Calculated properties

1. BiInSe in P2$_1$/m, monoclinic: v2-sregTM conduction-band effective mass 0.13 m_0
2. Au$_2$MgPd$_3$ in P$\bar{3}$m1, trigonal: hybrid DFT (HSE06) (remark: without LO-TO splitting) top zone-centre optical mode 228 cm^-1
3. ordered Hf$_{0.5}$Zr$_{1.5}$P in I4mm, tetragonal: DFT (PBEsol) lowest zone-centre optic mode frequency (negative when imaginary) 99.76 cm^-1
4. BrCl$_3$Sn in Pmn2$_1$, orthorhombic, at 1.5 GPa: HSE06+D3 calculated smallest direct gap 4.300 eV
5. CN$_2$V$_6$ in P312, trigonal: PET-OMAD-S (machine-learned potential) K$_0$ 256 GPa
6. AsIn$_2$N in P3m1, trigonal, +3% biaxial strain in the (10-10) plane: PET-MAD-S 1.6 (machine-learned potential) energy relative to the unstrained structure 16.42 meV per atom, ⟨σ$_∥$⟩ (tension positive) 4.012 GPa
7. ordered Ba$_{0.75}$Sr$_{0.25}$GaSi in P$\bar{6}$m2, hexagonal: hybrid DFT (HSE06) electronic density of states near the Fermi level (within about 0.4 eV) 0.356 states/eV per atom
8. O$_2$Pt in P6$_3$mc, hexagonal, +1% biaxial strain in the (0001) plane: HSE06+D3(BJ) calculated band-gap energy 2.85 eV [expt.: O2Pt (P-3m1): band gap 1.8 eV (nanostructure, quoted from Jin et al.)]